Within DFT (PBEsol), α-CsCl (Pm-3m) is found to have an average volume per atom of 33.7 Å^3/atom. Experimentally, CsCl (Pm-3m) has a volume of 34.84 Å³/atom (diffraction).

Within r²SCAN+D3(BJ), a nanosheet of 1T-SnSe2 (thickness of 2 layers) is found to have a valence band maximum below the vacuum level of 6.30 eV.

Within DFT (LDA), the (001) surface plane of LaYO3 (C2/m) (5.7 Å slab) is found to have an electron affinity of 1.89 eV.

Within PBE0@PBE, a Ge-on-Si substitution (site 2 of 2) in α-Si3N4 (1 out of 12) is found to have a computed largest energy gap near the Fermi level of 6.551 eV and a computed energy gap between occupied and unoccupied states of 6.551 eV. When undoped Si3N4 (P31c) is measured, the optical gap is 5.6 eV (powder, diffuse reflectance edge).